When RuZr [R-3m, no. 166] is calculated with PET-OMAD-S (machine-learned potential), the Hill shear modulus is 77.20 GPa, the aggregate Young's modulus Y (VRH) is 203.2 GPa, the second-order elastic constant C11 is 331.9 GPa, the second-order elastic constant C12 is 109.8 GPa, the second-order elastic constant C44 is 60.30 GPa and the maximum zone-centre phonon frequency ω_max of the modelled cell is 212.2 cm⁻¹.
We ran HSE06+D3(BJ) on MgTe [R-3m, no. 166] and found that its lowest Γ-point phonon frequency excluding acoustic modes (imaginary reported as negative) is 64.74 cm⁻¹.
We ran r2SCAN+D3(BJ) on InAl4P5 [Imm2, no. 44] and found that its hole effective mass (harmonic mean over directions) is 0.467 mₑ.
When sulvanite-type Cu3VTe4 [P-43m] is calculated with PET-OMAD-S (machine-learned potential) (remark: without LO-TO splitting), the highest-frequency Γ mode without LO–TO splitting is 284 cm⁻¹.
When Al6PSb5 [Pmm2, no. 25] is calculated with DFT-r2SCAN (remark: without LO-TO splitting), the highest-frequency Γ mode without LO–TO splitting is 402 cm⁻¹.
We ran SCAN on LaRuSi [P4/nmm, no. 129] (remark: doubtful: it includes the strain energy of another functional's geometry) and found that its formation energy per atom is -0.8 eV per atom.
We ran GAM on SnGeSi4 [I-4m2, no. 119] (shear strain of +3.6% between the [110] and [001] directions) and found that its energy relative to the unstrained structure is 6.180 meV/atom and its τ_shear is 2.389 GPa.
We ran DFT-r2SCAN on Rb2Na2HfTe4 [C222] (on the lattice of Cs2Na2HfTe4) and found that its mean clamped-ion dielectric constant is 3.643 and its orientationally averaged refractive index in the long-wavelength limit is 1.909.
When CuVO3 [Cmcm] is calculated with DFT-r2SCAN (remark: without LO-TO splitting), the highest-frequency Γ mode without LO–TO splitting is 990 cm⁻¹.
We ran PET-OMAD-S (machine-learned potential) on Ti2RhPdGa2 [P-6m2, no. 187] and found that its lowest Γ-point phonon frequency excluding acoustic modes (imaginary reported as negative) is 34.66 cm⁻¹.
We ran DFT-r2SCAN on Sc8LiMg3 [Cm, no. 8] and found that its theoretical density is 2.572 g/cc, its average nearest-neighbor distance ⟨dNN⟩ is 3.119 angstrom, its unit cell dimension a is 6.820 angstrom, its b-axis length is 10.28 angstrom, its unit cell dimension c is 8.270 angstrom and its lattice parameter β (conventional cell) is 101.9 °.
When IrAsTe [Pmn21] (+2% biaxial strain in the (100) plane) is calculated with DFT-r2SCAN, the energy relative to the unstrained structure is 13.97 meV/atom and the direction-averaged in-plane stress σip (positive for tension) is 5.185 GPa.
When CaReF6 [R-3, no. 148] (+2% equibiaxial strain in (11-20), other strain components zero) is calculated with PET-OMat-S (machine-learned potential), the energy relative to the unstrained structure is 1.169 meV/atom and the direction-averaged in-plane stress σip (positive for tension) is 0.555 GPa.
We ran DFT-HSE06 on Y2GaAl [Fm-3m, no. 225] and found that its second-order elastic constant C44 is 64.82 GPa, its Poisson's ratio (Voigt–Reuss–Hill average) is 0.253, its longitudinal wave velocity of the polycrystalline aggregate is 4.835 km s⁻¹, its polycrystalline transverse sound velocity is 2.780 km s⁻¹ and its θD from the mean sound velocity is 323.0 K.
We ran DFT-r2SCAN on Hf3ZrO8 [P-4m2, no. 115] (-2.25% isotropic strain within the (100) plane) and found that its lowest Γ-point phonon frequency excluding acoustic modes (imaginary reported as negative) is -63.97 cm⁻¹.
When SbSO [I4/mmm, no. 139] is calculated with DFT-PBEsol (remark: without LO-TO splitting), the highest-frequency Γ mode without LO–TO splitting is 509 cm⁻¹.
We ran r2SCAN+D3(BJ) on Ba3Sb2O8 [R-3m, no. 166] (lattice parameters set to Ba3As2O8 values) and found that its lowest Γ-point phonon frequency excluding acoustic modes (imaginary reported as negative) is -44.75 cm⁻¹, its mean clamped-ion dielectric constant is 3.691, its orientationally averaged refractive index in the long-wavelength limit is 1.921 and its double refraction (ne − no) is 0.057.
We ran r2SCAN-L on Zn2CdSe2Te [Cmc2_1, no. 36] and found that its electron band mass is 0.11 mₑ.
We ran LDA (VWN) on Fe3Si [Fm-3m, no. 225] and found that its calculated bandgap energy is 0.0 eV. When it is measured, the band gap is 0 eV (metallic, no gap).
When PtTiNb2S8 [P3m1, no. 156] is calculated with HSE06+D3(BJ), the near-Fermi-level density of states (DOS, window half-width ≈ 0.4 eV) is 0.285 states/eV per atom.
When zincblende SiGe [F-43m, no. 216] (+1% [110] uniaxial strain, lateral dimensions fixed) is calculated with PBEsol+SOC, the calculated lowest direct band-gap energy E_dir is 1.454 eV.
We ran DFT (LDA) on Ta5NbCd3Ag [Amm2, no. 38] (remark: doubtful: it includes the strain energy of another functional's geometry) and found that its energy of mixing ΔE_mix (reference states: Ta6Cd3Ag and Nb6Cd3Ag, both in space group Amm2) is 4.941 meV/atom.
We ran DFT-PBEsol on V6CoPd [Pm-3, no. 200] and found that its lowest Γ-point phonon frequency excluding acoustic modes (imaginary reported as negative) is 135.6 cm⁻¹.
When zincblende BeO is calculated with WC, the calculated bandgap energy is 6.7 eV. When BeO (wurtzite, P63mc) is measured, the band gap is 10.6 eV.